Computed values

With r2SCANh, we obtain for cubic Laves phase ScAl2 a mean atomic volume of 17.9 A^3/atom. With PBE+D3, we obtain for NiPS3 (C2/m) (remark: D3 may have made this false) a computed bandgap energy of 0.55 eV. In the lab, NiPS3 (C2/m) shows a band gap of 1.6 eV. Calculations on half-Heusler TiNiSb with PBE+D3 yield a mean atomic volume of 16.9 A^3/atom. As measured, TiNiSb (F-43m) has a volume of 16.87 Å³/atom (diffraction). Calculations on triclinic CuWO4 (P-1) with B3LYP yield a Cu spin moment of 0.74 Bohr magnetons. When CuWO4 (P-1) is measured, the ordered moment is 0.67 μB (triclinic cuproscheelite, for Cu). With r2SCAN, corrected for spin-orbit coupling, we obtain for VAu2 intermetallic (Cmcm) a ΔH_f of -0.19 eV per atom. With revPBE+D3, we obtain for NaInSe2 (sodium indium selenide) (R-3m) a mean atomic volume of 23.2 A^3/atom. Experiment gives it a volume of 23.79 Å³/atom (diffraction). Calculations on Bi2WO6 (Pca21) with HSE06 yield a mean atomic volume of 14.1 A^3/atom. In the lab, Bi2WO6 (Pca21) shows a volume of 13.53 Å³/atom (296 K, diffraction). Calculations on Ti2InC (titanium indium carbide) (P6_3/mmc) with SCAN (remark: without LO-TO splitting) yield a highest phonon wavenumber at q = 0 (without LO–TO splitting) of 642 1/cm. Calculations on MnB4 (P21/c) with r2SCAN+D3 (remark: in its own antiferromagnetic order) yield a total magnetic moment per atom of 0.00 μ_B/atom. With GGA-PBE, we obtain for Heusler Rh2MnSn (Fm-3m) a mean atomic volume of 15.5 A^3/atom. In experiments on it, the volume is 15.20 Å³/atom (diffraction). Calculations on Zn2MoO4(TeO3) (P2_1) with revTPSS yield a mean atomic volume of 14.4 A^3/atom. When Zn2MoO4(TeO3) (P21) is measured, the volume is 14.14 Å³/atom (293 K, diffraction). Calculations on CuSiO3·H2O (R-3) with revPBE yield a unit-cell edge length a of 14.902 Å and a unit-cell parameter c of 7.932 Å. Measurements on it find a = 14.61, c = 7.8 Å (dioptase (phenacite type)). Calculations on K3SbS4 (Cmc2_1) with r2SCAN+D3 (remark: without LO-TO splitting) yield a highest phonon wavenumber at q = 0 (without LO–TO splitting) of 379 1/cm. Experiment gives it a highest zone-centre phonon of 390 cm⁻¹ (powder, Raman). With r²SCAN, we obtain for A15 V3Sn a mean atomic volume of 15.9 A^3/atom. Experimentally, it has a volume of 15.44 Å³/atom (diffraction). Calculations on RhSi (rhodium silicide) (P2_1/c) with r2SCAN+rVV10 yield a cohesive energy of 6.15 eV per atom. Calculations on permingeatite (Cu3SbSe4) with r2SCAN-L yield a computed bandgap energy of 0.00 eV. In the lab, it shows a band gap of 0.31 eV (298 K). With r2SCAN+rVV10, we obtain for Li2SO4·H2O (P21) a ΔH_f of -1.78 eV per atom. Experimentally, Li2SO4·H2O (P21) has a formation enthalpy of -414.8 kcal/mol for Li2SO4(H2O), or -1.799 eV/atom (298 K). Calculations on cubic CdIn2S4 with RPBE yield a mean atomic volume of 24.7 A^3/atom. Experiment gives CdIn2S4 (Fd-3m) a volume of 22.48 Å³/atom (diffraction). With revPBE+D3, we obtain for perovskite NdScO3 a static dielectric constant κ of 25.5. Experiment gives it a static permittivity of 24.6 (capacitance at room temperature). With B3LYP, we obtain for BaSn2S5 (barium tin sulfide) (Pccn) (on the r2SCAN+rVV10 structure) a computed E_g (direct) of 2.86 eV. With PBE+D3, we obtain for BiCuOSe (P4/nmm) a bulk modulus B of 87 GPa. When it is measured, the bulk modulus is 83 GPa (powder, synchrotron XRD in diamond anvil cell). With optB86b-vdW, we obtain for B1 KBr a ΔH_f of -1.82 eV per atom. As measured, it has a formation enthalpy of -393.8 kJ/mol (B1, 298.15 K). With revPBE+D3, we obtain for KVO3 (potassium vanadium oxide) (Pbcm) a static dielectric constant κ of 11.1. In experiments on it, the static permittivity is 9.5 (single crystal, along Z). Calculations on Pb3BiV3O12 (Cc) (on the r2SCAN structure) with HSE06 yield a computed bandgap energy of 3.70 eV.